Q: What does M06-HF give for Li2ScRhO4 in P2/m?
A: The calculated direct gap E_g,dir is 11.72 eV.

Q: What does HSE06 give for Ca3SnS4 in P4/mmm (at 6 GPa)?
A: The calculated direct gap E_g,dir is 0.432 eV.

Task: estimate the BEEF-vdW result for CuAuHgSiSe4 in I-4.
Answer: cell volume per atom 25.5 Å^3/atom

Q: What does r2SCAN+rVV10 give for Ga3BiSe4Te2 in Cm (on the lattice of BiSb3Se4Te2)?
A: The mean nearest-neighbour distance is 2.557 Å and the average distance from the Ga site to its 6 nearest neighbors is 2.900 Å.

Q: What does rVV10 give for BiTe2 in P-1 (remark: without LO-TO splitting)?
A: The highest-frequency Γ mode without LO–TO splitting is 111 cm^-1.

Task: estimate the r2SCAN+D3(BJ) result for SO3 in P21/c.
Answer: softest optical mode frequency at q = 0 (negative if unstable) 48.00 cm^-1

Task: estimate the r2SCAN result for Cs3TaS2Se2 in Fmm2.
Answer: softest optical mode frequency at q = 0 (negative if unstable) 34.75 cm^-1

Task: estimate the LAK result for MgGaAlSeS2Te in P1.
Answer: cell volume per atom 26.3 Å^3/atom

Q: What does PBEsol0 give for ZrHfC2 in R3m?
A: The calculated electronic band gap is 1.46 eV.

Task: estimate the HSE06 result for Cs2HgSiSe4 in I-4.
Answer: E_form -0.88 eV/atom

Q: What does PBEsol give for Na3Ag3Sb2 in R-3m (+1% uniaxial strain along [0001])?
A: The ΔE vs. the undeformed cell is 0.326 meV atom⁻¹ and the uniaxial stress (+ tensile, − compressive) is 0.414 GPa.

Q: What does PBEsol give for Ti3Al in P63/mmc (remark: without LO-TO splitting)?
A: The highest-frequency Γ mode without LO–TO splitting is 322 cm^-1.

Q: What does GW (G0W0 from r2SCAN) give for Na2Tl3Br5 in C2/m?
A: The calculated direct gap E_g,dir is 4.427 eV.

Task: estimate the LDA result for Ga2SnPbSe2 in R3m (remark: doubtful: the cells may differ in a second way, such as a distortion that only some of them made, so their differences needn't come from the stated change).
Answer: softest optical mode frequency at q = 0 (negative if unstable) 20.88 cm^-1

Q: What does SG4 give for Mo2BSn in P63/mmc?
A: The E_form is -0.20 eV/atom.

Task: estimate the PET-MAD-S 1.6 (machine-learned potential) result for BaTi2O5 in Pmmn.
Answer: cell volume per atom 15.0 Å^3/atom
Experiment gives BaTi2O5 (C2) a volume of 12.70 Å³/atom (293 K, diffraction).